Computed values

According to r2SCAN, IrCo2 in P-3m1 (+1.2% uniaxial strain along [0001]) (remark: not the ground state) has a DOS near E<sub>F</sub> (about ±0.2 eV) of 1.009 states/eV per atom, a mean Fermi speed of 3.686 10⁵ m/s, a spin polarization P close to the Fermi level of -58.17 % and a maximum site-projected spin moment of 2.035 μ_B.

According to PET-MAD-S 1.6 (machine-learned potential), Sr<sub>2</sub>TiNbO<sub>6</sub> in P4/mmm (under uniaxial strain of +1.6% in the [110] direction) has a strain energy of 2.401 meV per atom and a uniaxial stress (tension positive) of 3.799 GPa.

At the PBE level, CsRbPb<sub>2</sub>Br<sub>6</sub> in P4/mmm shows a harmonic average of the effective mass of holes over crystal directions of 0.178 mₑ.

At the PBEsol level, a 2D form of Sc<sub>2</sub>SeTe<sub>2</sub> (remark: doubtful) shows an ionization energy of 5.3 eV.

According to LAK, NaFeO2 in C2/m has a maximum site-projected spin moment of 4.126 μ_B. Experimentally, NaFeO2 (β, Pna21) has an ordered moment of 4.2 μB (for Fe, 290 K).

At the PBEsol level, BiSb<sub>3</sub>Se<sub>2</sub>Te<sub>4</sub> in Cm ((001) plane strained biaxially by -0.8%) shows a d<sub>max</sub> from Se to its first coordination shell of 3.088 angstrom and a lattice strain perpendicular to the (001) planes of 0.663 %.

At the RPBE level, alpha-Zr shows a volume of 24 Å³/atom. When it is measured, the volume is 23.28 Å³/atom (diffraction).

At the Stillinger-Weber (force field) level, sphalerite (ZnS) (under an applied pressure of 3 GPa) shows a volume of 19 Å³/atom. As measured, ZnS (F-43m) at ambient pressure has a volume of 20.51 Å³/atom (diffraction).

At the PBE level, Mg4LaFe in P-62m shows a net magnetic moment μ of 0.4 μ_B/atom.

According to PBE+D3(BJ), WMoSe<sub>4</sub> in P-6m2 ((0001) plane strained biaxially by -0.8%) has a harmonic average of the effective mass of holes over crystal directions of 0.936 mₑ, a strain energy of 1.936 meV per atom and a mean in-plane normal stress in the tension-positive convention of -1.873 GPa.

At the r2SCAN level, bixbyite Y<sub>2</sub>O<sub>3</sub> (remark: doubtful: it includes the strain energy of another functional's geometry) shows a ΔH<sub>f</sub> of -3.9 eV/atom. Experimentally, it has a formation enthalpy of -1905 kJ/mol (C-type).

According to PET-OMat-S (machine-learned potential), Ba<sub>3</sub>SeTe<sub>2</sub> in P3m1 (P3m1-ordered, unlike-pair fraction 12%) has an E<sub>rel</sub> (reference: P-6m2 ordering, 38% unlike pairs) of -6.399 meV per atom.

According to optB88-vdW, AlN in F-43m has a ΔH<sub>f</sub> of -1.8 eV/atom. Experimentally, AlN (P63mc) has a formation enthalpy of -76.1 kcal/mol (298 K, dissociation pressure).

At the r2SCAN level, ZrVN<sub>2</sub> in R-3m shows a DOS near E<sub>F</sub> (about ±0.2 eV) of 0.490 states/eV per atom and a mean Fermi speed of 4.241 10⁵ m/s.

According to SevenNet-0 (machine-learned potential), AuPb<sub>2</sub>Sn<sub>2</sub> in Aea2 (remark: doubtful: it relaxed to a cell whose proportions differ from the given one's by over 8%) has a volume of 28 Å³/atom.

At the PBEsol level, Sn<sub>4</sub>S<sub>5</sub>Se<sub>3</sub> in Cm ((001) plane strained biaxially by -1%) shows an effective mass of electrons of 0.36 mₑ.